DFT results

BaAg2SiSe4 [I-42m, #121], +1.5% biaxial strain in the (001) plane, other dimensions held | HSE06 | softest optical mode frequency at q = 0 (negative if unstable) 14.82 1/cm
Au4InSn3 [Pmm2, #25], on the lattice of Au4AgSn3 | PBEsol | softest optical mode frequency at q = 0 (negative if unstable) 30.70 1/cm
Li2SnO3 [Cmc21, #36] | r2SCAN | directionally averaged hole effective mass (harmonic mean) 1.493 m0
cubic diamond (C), -2.4% uniaxial strain along [111] | DD-r2SCANH | calculated Eg 5.6 eV; vs experimental value: unstrained C (diamond, Fd-3m): band gap 5.4 eV (0 K)
CaMgAu2Si [I-4m2, #119] | PBEsol | intrinsic resistivity at 300 K 27 micro-ohm cm
AlTaW4 [Cmmm] | RPA@r2SCAN | E_f 0.0 eV/atom
SrInF5 [P-1, #2] | PBEsol | Debye temperature from elastic constants 324.2 K
tetragonal AgGaS2, +1.2% uniaxial strain along [110] | HSE06 (remark: without LO-TO splitting) | highest optical phonon frequency at Γ 360 1/cm; vs experimental value: unstrained AgGaS2 (I-42d): highest zone-centre phonon 368 cm⁻¹ (a transverse E mode)
Hf2SnS2Se4 [P3m1, #156] | optB86b-vdW | volume 24 Å³ per atom
hexagonal Co3N, -2.25% biaxial strain in the (11-20) plane | PET-OMat-S (machine-learned potential) | strain-induced change in total energy 9.938 meV atom⁻¹ | avg. in-plane stress (+ = tension) -7.534 GPa
LiTaIrAl [F-43m] | LDA | volume 14 Å³ per atom
Cd5HgSe4Te2 [P3m1, #156], +3% uniaxial strain along [11-20] | PBEsol | calculated Eg 0.0 eV